{"compound": "BiSbS3", "space_group": "No. 160", "system": "-3% uniaxial strain along [1-100]", "method": "MACE-MPA-0+D3(BJ) (machine-learned potential)", "energy relative to the unstrained structure [meV/atom]": 3.391, "uniaxial tensile stress (negative in compression) [GPa]": -1.416}
{"compound": "RhHfGe", "space_group": "No. 189", "method": "r²SCAN", "cell parameter a [Å]": 6.570, "lattice parameter c [Å]": 3.913, "theoretical density [g/cc]": 12.06, "average distance from each atom to its closest neighbor [Å]": 2.603, "experiment": "a = 6.591, c = 3.882 Å (X-ray powder diffraction)"}
{"compound": "CsRb3Cl3I", "space_group": "No. 221", "system": "+2% uniaxial strain along [110]", "method": "SevenNet-l3i5 (machine-learned potential)", "average volume per atom [Å^3/atom]": 43.7}
{"compound": "NbTiHf2N4", "space_group": "No. 47", "system": "-1% biaxial strain in the (100) plane", "method": "PW91", "density of states N(E) averaged over approximately EF ± 0.2 eV [states/eV per atom]": 0.383}
{"compound": "GaNa3O3", "space_group": "No. 12", "method": "GGA-PBEsol", "average volume per atom [Å^3/atom]": 13.6}
{"compound": "SnGe2Si5", "space_group": "No. 156", "method": "PET-OMat-S (machine-learned potential)", "average volume per atom [Å^3/atom]": 22.9}
{"compound": "Pd3Co2Si10", "space_group": "No. 139", "method": "MACE-MPA-0 (machine-learned potential)", "average volume per atom [Å^3/atom]": 14.9}
{"compound": "Zn5S2Se2Te", "space_group": "No. 44", "method": "GLLB-SC", "average electron effective mass [m_0]": 0.14}